According to mBEEF, Ti$_2$CoNiGe$_2$ (Pmc2$_1$) has a volume of 13.4 Å³/atom.

According to PET-OMat-S (machine-learned potential), NdCuCoP$_2$ (I-4m2) has a bulk modulus B$_0$ of 110 GPa.

According to PET-OMat-S (machine-learned potential), LaPd$_2$ (Fd-3m) has a volume of 20.4 Å³/atom.

At the PBEsol level, CoGeO3 (R32) shows a C$_{13}$ of 143.5 GPa, a C$_{33}$ of 323.0 GPa, a C$_{44}$ of 91.47 GPa, a largest single-site spin moment (m$_{max}$) of 2.523 Bohr magnetons, a ν (Hill average) of 0.320 and an isotropic aggregate V$_P$ of 7.304 km s⁻¹. Experimentally, CoGeO3 (C2/c) has an ordered moment of 4.39 μB (single crystal, for Co, 3 K, single-crystal neutron diffraction).

At the AM05 level, LiLuO$_2$ (I4$_1$/amd) (-0.75% biaxial strain in the (110) plane) shows an effective mass of electrons of 0.42 m0.

At the PET-OMAD-S (machine-learned potential) level, Ba$_4$As$_2$S (Fd-3m) shows an E$_f$ of -1.28 eV/atom.

According to PBEsol, ZrCo5 (P6/mmm) has an average DOS within approximately ±0.2 eV of the Fermi level of 1.478 states/eV per atom, a spin polarization around the Fermi energy of -67.47 %, a Voigt–Reuss–Hill shear modulus of 79.82 GPa, a Hill Young's modulus E$_H$ of 211.9 GPa, a largest single-site spin moment (m$_{max}$) of 1.466 Bohr magnetons and an E − E(F-43m) of 21.82 meV/atom.

At the r2SCAN level, YSbO$_4$ (I4$_1$/amd) shows a calculated bandgap energy of 3.09 eV.

At the PBEsol level, GaB$_3$NPAs$_2$ (Cm) shows a bulk modulus B$_0$ of 150 GPa.

At the HSE06 level, TaAl6 (C2/m) shows a calculated bandgap energy of 0.00 eV.

According to HSE06, FrLi$_3$S$_2$ (P-3m1) has an effective mass of electrons of 0.40 m0.

According to HSE12+SOC, C4H12Br6O4Ta2 (P-1) (at 1 GPa) (remark: doubtful) has a hole effective mass (harmonic mean over directions) of 4.186 m0.

According to PBEsol, Ru$_3$Ir$_2$Co$_7$ (P3m1) has an average DOS within approximately ±0.4 eV of the Fermi level of 1.132 states/eV per atom, a spin polarization around the Fermi energy of -10.52 % and a largest single-site spin moment (m$_{max}$) of 1.766 Bohr magnetons.

According to mBEEF, NiAlSn (F-43m) has a volume of 16.8 Å³/atom.

According to r2SCAN, PbMgSe$_2$ (Pmc2$_1$) has a volume of 31.6 Å³/atom.

At the HSE06 level, FeSc2Si2 (Immm) shows a volume of 15.8 Å³/atom.